Computed values

Crystal, Symmetry, Case, Functional, Remark, Result, observed
NbNi2, P63/mmc, -, PET-OMat-S (machine-learned potential), -, formation energy -0.19 eV atom⁻¹, -
yttrium boride YB4, "P4/mbm, no. 127", "(101) slab, 5.2 Å film", r2SCAN, -, electronic density of states near the Fermi level (within about 0.2 eV) 0.283 states/eV per atom, -
SnAl2O4, Ama2, -, DD-RSH-CAM, -, calculated largest energy gap near the Fermi level 5.872 eV; calculated HOMO-LUMO gap 5.872 eV, -
scandium osmium germanide ScOsGe, "P-62m, no. 189", "neutral vacant osmium site, 27-atom cell", r2SCAN, -, electronic density of states near the Fermi level (within about 0.4 eV) 0.338 states/eV per atom, -
magnesium cadmium chloride MgCd2Cl6, "C2/m, no. 12", "freestanding sheet, 3 layers", TASK, -, calculated energy band gap 5.90 eV, -
ordered ScZrFeSi0.5Ge1.5, "Cm, no. 8", -, MS0, -, calculated energy band gap 0.00 eV, -
intermetallic Sc5PtNi4, "P4/mmm, no. 123", -, MACE-MPA-0 (machine-learned potential), -, volume per atom 16.4 Å³ per atom, -
delafossite CuYO2, "R-3m, no. 166", "copper-site bismuth, 1 in 13", PBEsol+U, -, total magnetic moment per cell 1.999 μB; largest on-site spin moment 0.728 μB, -
Cd2TeSe, P-4m2, -, r2SCAN, -, volume per atom 32.0 Å³ per atom, -
gold tin antimonide Au3Sn2Sb, -, "(110)-cut slab, about 13 Å thick (on the ordered crystal's own axes)", MS-B86bl, doubtful, electronic density of states near the Fermi level (within about 0.2 eV) 0.415 states/eV per atom, -
intermetallic PtAg8, "I4/mmm, no. 139", "(001) slab, 4.0 Å film", HISS, doubtful, electronic density of states near the Fermi level (within about 0.2 eV) 0.231 states/eV per atom, -
LaOs4As12, Im-3, -, r2SCAN, -, electronic density of states near the Fermi level (within about 0.4 eV) 0.574 states/eV per atom, -
lead telluride Pb8Te, "I4/mmm, no. 139", "(001) slab, 10.0 Å film", HSE06, -, electronic density of states near the Fermi level (within about 0.2 eV) 0.416 states/eV per atom, -
Nb3TiC2N2, "I4/mmm, no. 139", "(100) slab, 10.9 Å film", optB88-vdW, -, electron work function 3.54 eV, -
calcium palladium silicide CaPdSi, "P21/c, no. 14", -, r2SCAN, -, electronic density of states near the Fermi level (within about 0.4 eV) 0.357 states/eV per atom, -
BeTl2SiTe4, I-42m, "(100) surface, 12.5 Å film", PBEsol, -, electron affinity (EA) 4.80 eV, -
Ta9AsTe17, Cm, -, r²SCAN+rVV10+SOC, -, electronic density of states near the Fermi level (within about 0.4 eV) 0.374 states/eV per atom, -
Mg6Ir2Ag, P-3m1, "(11-20) surface, 6.8 Å film", HISS, -, electron work function 3.98 eV, -
ordered CdSe0.125Te0.875, "R3m, no. 160", "neutral vacant tellurium site (site 4 of 7), 48-atom cell, from the pure elements", PBEsol, -, ΔEf 2.47 eV, -
Cu3AsS4, "P-43m, no. 215", "arsenic-site magnesium, 1 in 4", r2SCAN, -, electronic density of states near the Fermi level (within about 0.4 eV) 0.458 states/eV per atom, -
intermetallic ScMn6Sn6, "P6/mmm, no. 191", "tin-site germanium (site 3 of 3), 1 in 18", r2SCAN, doubtful, substitutional energy 0.20 eV, -
magnesium zinc silver fluoride MgZnAgF5, "Cmc21, no. 36", -, r2SCAN, -, formation energy -2.66 eV atom⁻¹, -
ordered PbS0.5Se0.5, "Cm, no. 8", "neutral vacant sulfur site (site 2 of 3), 36-atom cell", r2SCAN, -, mean outward relaxation of the nearest neighbours around the defect -0.080 Å; displacement d_max of the most displaced host atom 0.303 Å, -
BaZn2Si2O7, Cmcm, -, r2SCAN, -, a-axis lattice constant 12.97 Å; unit cell dimension b 7.852 Å; lattice parameter c 6.625 Å; ρ 4.294 g/cm³; mean NN distance 1.764 Å; average distance from Si to its 4 nearest neighbors 1.634 Å, -
In2AlPSb2, I-4m2, "(100) surface, 6.6 Å film", HSE06, -, electron affinity (EA) 4.47 eV, -
palladium copper gallium oxide PdCuGaO4, "Imma, no. 74", "neutral vacant gallium site, 28-atom cell, from the pure elements", r²SCAN-L, doubtful: it includes the strain energy of another functional's geometry, ΔEf 5.99 eV, -
zeta-Nb2O5, -, "niobium-site scandium, 1 in 8", r2SCAN, -, calculated HOMO-LUMO gap 0.662 eV, -
WRh2Co, Ama2, "(010) surface, 9.2 Å film", BEEF-vdW, -, electronic density of states near the Fermi level (within about 0.2 eV) 1.071 states/eV per atom; DOS spin polarization near EF 3.79 %, -
magnesium tin zinc oxide MgSn3Zn2O6, "Pmm2, no. 25", "neutral interstitial magnesium, 24-atom cell, from the pure elements", PET-MAD-S 1.6+D3(BJ) (machine-learned potential), -, ΔEf -0.13 eV, -
PrSr2SbO6, "P21/c, no. 14", -, PBEsol, -, a-axis lattice constant 5.850 Å; unit cell dimension b 5.974 Å; lattice parameter c 10.16 Å; lattice angle β of the conventional cell 124.8 deg, "a = 5.879 Å (powder X-ray diffraction, on the paper's own axes)"
zirconium tantalum carbide ZrTaC, "C2/m, no. 12", "(110) slab, 9.1 Å film", PET-MAD-S 1.6 (machine-learned potential), -, E_surf 2.94 J m⁻², -
Y3InO, P63/mmc, "S substituting for O, 1 in 6", r2SCAN, -, a-axis lattice constant 6.854 Å; lattice parameter c 5.665 Å; mean distance between the dopant and its 6 nearest neighbours 2.593 Å; change in cell volume per atom 3.295 %, -